Simulation summary

When a sheet of As2Te3 is calculated with GGA-PBEsol, the valence band maximum below the vacuum level is 4.47 eV.

We ran HSE06@PBE on an atomically thin sheet of BSb (isotropic in-plane strain of -1%) and found that its valence band maximum below the vacuum level is 4.52 eV.

We ran GGA-PBE on WC-type NbN (-0.5% biaxial strain parallel to (0001)) and found that its DOS within ~0.2 eV of EF is 0.110 states/eV per atom, its E(ε) − E(0) is 1.244 meV/atom and its mean in-plane stress (negative in compression) is -3.726 GPa.

We ran GGA-PBEsol on B2 RuSi (remark: without LO-TO splitting) and found that its highest phonon wavenumber at q = 0 (without LO–TO splitting) is 236 1/cm.

We ran GGA-PBE on dysprosium iron boride (Dy2Fe3B6) (#65) and found that its E_f is -0.49 eV per atom.

We ran PET-OMat-S (machine-learned potential) on Mn3Co2Ni (P4/mmm) (+1.6% biaxial strain in the (001) plane) and found that its average volume per atom is 12.1 Å^3/atom.

We ran rev-vdW-DF2 on molybdenum rhenium tin sulfide (MoReSn2S8) (#25) (uniaxial strain ε = -0.5% along [001]) and found that its DOS within ~0.4 eV of EF is 0.332 states/eV per atom, its E(ε) − E(0) is 0.211 meV/atom and its uniaxial stress σ (positive in tension) is -0.605 GPa.

When Fe8Co7Ni intermetallic (#123) (-1% biaxial strain parallel to (001)) is calculated with GGA-PBE, the average volume per atom is 11.4 Å^3/atom.

We ran GGA-PBEsol on Cd2Zn6S7Se (Cm) (+1.5% biaxial strain in the (010) plane, other dimensions held) and found that its average nearest-neighbor distance ⟨dNN⟩ is 2.377 Å, its shortest S–X distance (X in the first shell) is 2.334 Å and its first-shell S bond distance (max.) is 2.553 Å.

We ran revPBE on lanthanum lead tin oxide (La2PbSnO6) (#148) and found that its computed Eg^dir is 3.005 eV.

We ran DFT-LDA on YScCo2Ga10 (Pmmm) and found that its E_f is -0.53 eV per atom.

We ran HSE06@PBE on an atomically thin sheet of GeS and found that its computed band gap is 2.46 eV.

When Ru3Ni intermetallic (#36) (uniaxially strained by -3% along [001], zero transverse strain) is calculated with r2SCAN+rVV10, the computed band gap is 0.00 eV.

We ran GGA-PBEsol on strontium ruthenium tin oxide (Sr2RuSnO6) (#123) (pressurized to 5 GPa) and found that its magnetization M is 0.00 Bohr magnetons per atom.

When wurtzite InN (#186) (-0.75% biaxial strain parallel to (11-20)) is calculated with PW91, the average volume per atom is 15.9 Å^3/atom. Measurements on unstrained InN (P63mc) find a volume of 15.39 Å³/atom (diffraction).

We ran SevenNet-0 (machine-learned potential) on bismuth silicide (BiSi3) (#229) (+2% biaxial strain parallel to (001)) and found that its average volume per atom is 21.6 Å^3/atom.

When CuAl5 intermetallic (#167) is calculated with EAM (force field), the average volume per atom is 16.0 Å^3/atom.

When ordered In0.5Ga0.5As (#156) is calculated with SevenNet-l3i5 (machine-learned potential), the GH is 24.57 GPa, the Young's modulus E in the Hill approximation is 63.33 GPa, the elastic stiffness constant C11 is 83.00 GPa, the elastic stiffness constant C12 is 33.10 GPa, the elastic stiffness constant C13 is 31.85 GPa and the elastic stiffness constant C33 is 89.89 GPa.

We ran PBE0 on sodium iron fluoride (NaFeF3) (#63) (AFM, alternating (010) planes) and found that its computed band gap is 4.34 eV.

We ran PET-OMAD-S (machine-learned potential) on BaTiIr6Si4 (P6/mmm) and found that its average volume per atom is 16.1 Å^3/atom.

When lanthanum silicide (LaSi) (#63) is calculated with GGA-PBEsol, the average volume per atom is 24.7 Å^3/atom. When LaSi (Pnma) is measured, the volume is 25.16 Å³/atom (diffraction).

We ran GGA-PBEsol on TeMoO6 (P21/m) and found that its E_f is -1.39 eV per atom.

When ordered Al1.5Ga0.5O3 (#8) (-1.5% biaxial strain parallel to (010)) is calculated with PBE+D3(BJ) (remark: doubtful), the harmonic mean of the directional hole effective masses is 3.894 m0.

We ran PET-OMat-S (machine-learned potential) on HgZnS2 (P63mc) and found that its elastic stiffness constant C44 is 21.64 GPa, its Poisson's ratio (Voigt–Reuss–Hill average) is 0.324, its isotropic aggregate VP is 3.868 km/s, its speed of sound (shear waves, polycrystal) is 1.974 km/s and its θD^el is 230.2 K.